r2SCAN gives defect chalcopyrite HgGa2S4 [I-4] a theoretical minimum direct band gap of 2.193 eV. As measured, HgGa2S4 (I-4) has a smallest direct gap of 2.84 eV.
PBE+D3(BJ) gives 2H-S₂Sn [P-3m1, No. 164] (-3% (0001) biaxial strain) an atomic volume of 22 A^3/atom.
rSCAN gives gold sulfide (Au₂S) [Pn-3m, No. 224] an atomic volume of 24 A^3/atom. When it is measured, the volume is 21.09 Å³/atom (diffraction).
rigid-ion Morse (force field) predicts that calcium oxide (CaO) (+1.6% axial strain in the [111] direction) has a strain energy of 1.342 meV atom⁻¹ and an applied uniaxial stress (σ > 0 for tension) of 2.012 GPa.
PBEsol predicts that 2H-CuO₂Y [P6₃/mmc, No. 194] has a c33 of 287.2 GPa, a c44 of 13.37 GPa and a Poisson's ratio νH in the Hill approximation of 0.374.
PBE gives AgPN2 [I-42d] an atomic volume of 11 A^3/atom.
HSE03 predicts that GaB2N2P [I-4m2] (+3.6% biaxial strain in the (001) plane) has a theoretical energy gap of 1.6 eV.
LDA predicts that ordered NaI₀.₂₅Cl₀.₇₅ [Pm-3m, No. 221] has a mixing energy relative to NaCl and NaI in the Fm-3m structure of 62.55 meV atom⁻¹.
PBEsol gives magnesium calcium oxide (MgCaO₂) [R-3m, No. 166] (remark: without LO-TO splitting) a highest-frequency Γ mode without LO–TO splitting of 511 1/cm.
PET-OMAD-S (machine-learned potential) predicts that titanium tantalum niobium carbide (TiTa₂NbC₄) [I-4m2, No. 119] has a c44 of 118.8 GPa, a Poisson's ratio νH in the Hill approximation of 0.262, a longitudinal wave velocity of the polycrystalline aggregate of 6.798 km s⁻¹, a polycrystalline transverse sound velocity of 3.860 km s⁻¹ and a Debye temperature from elastic constants of 579.6 K.
PBE gives molybdenum phosphide (MoP) [P-6m2, No. 187] (ε = -1.5% along [11-20], all other strain components zero) a theoretical energy gap of 0.0 eV. As measured, unstrained MoP (P-6m2) has a band gap of 0 eV (a metal, no gap).
PET-MAD-S 1.6 (machine-learned potential) gives calcium magnesium arsenide (CaMg₂As₂) [P-3m1, No. 164] an atomic volume of 23 A^3/atom. Measurements on CaMg2As2 (P-3m1) find a volume of 23.26 Å³/atom (diffraction).
PET-OMat-S (machine-learned potential) predicts that NbRuGe2 [I-4m2] has an atomic volume of 16 A^3/atom.
r2SCAN gives TiO [P63/mmc] a density of states within about 0.2 eV of the Fermi energy of 0.398 states/eV per atom and a Fermi velocity averaged over the Fermi surface of 3.624 10⁵ m/s.
PET-MAD-S 1.6 (machine-learned potential) gives Ta2WCN2 [P3m1] a c44 of 203.5 GPa, a Poisson's ratio νH in the Hill approximation of 0.205, a longitudinal wave velocity of the polycrystalline aggregate of 6.074 km s⁻¹, a polycrystalline transverse sound velocity of 3.699 km s⁻¹ and a Debye temperature from elastic constants of 551.1 K.
PBEsol predicts that anti-NiAs-type NNb (+2% (0001) biaxial strain) has a resistivity–mean free path product in the basal plane of 21.76 10⁻¹⁶ Ω m², a ρλ figure of merit for c-axis transport of 14.35 10⁻¹⁶ Ω m², a strain energy of 18.80 meV atom⁻¹ and an average in-plane stress (tensile positive) of 13.78 GPa.
revPBE+D3(BJ) predicts that 3C-CSi [F-43m, No. 216] (ε = +2% along [110], all other strain components zero) (remark: doubtful: the result may have an error that comes from the set-up or the analysis) has a me* of 0.30 m₀. As measured, unstrained CSi (cubic, F-43m) has an electron mass of 0.345 m_e (average mass at X valley).
r2SCAN gives Lu [P6₃/mmc, No. 194] (-2% axial strain in the [0001] direction) an atomic volume of 29 A^3/atom. Measurements on unstrained Lu (P63/mmc) find a volume of 29.69 Å³/atom (diffraction).
PBEsol predicts that aluminum antimonide (AlSb) (+1.5% biaxial (001) strain at constant perpendicular cell length) has a theoretical minimum direct band gap of 1.190 eV. In experiments on unstrained AlSb (sphalerite, F-43m), the smallest direct gap is 2.38 eV.
PET-OMAD-S (machine-learned potential) gives antifluorite Na2S [Fm-3m] (remark: without LO-TO splitting) a highest-frequency Γ mode without LO–TO splitting of 199 1/cm.
GW (G0W0@LDA) gives SrGaSnH [P3m1] a theoretical energy gap of 0.8 eV.
LAK predicts that A-La₂O₃ (-2.4% axial strain in the [0001] direction) has an atomic volume of 17 A^3/atom. When unstrained La2O3 (Ia-3) is measured, the volume is 18.62 Å³/atom (diffraction).
PBEsol gives wurtzite CdS [P63mc] an atomic volume of 25 A^3/atom. Measurements on it find a volume of 25.12 Å³/atom (diffraction).
PBEsol predicts that aluminum nitride (AlN) (+1.5% (0001) biaxial strain) has a theoretical energy gap of 3.8 eV. In experiments on unstrained AlN (adamantine, P63mc), the band gap is 6.2 eV (300 K).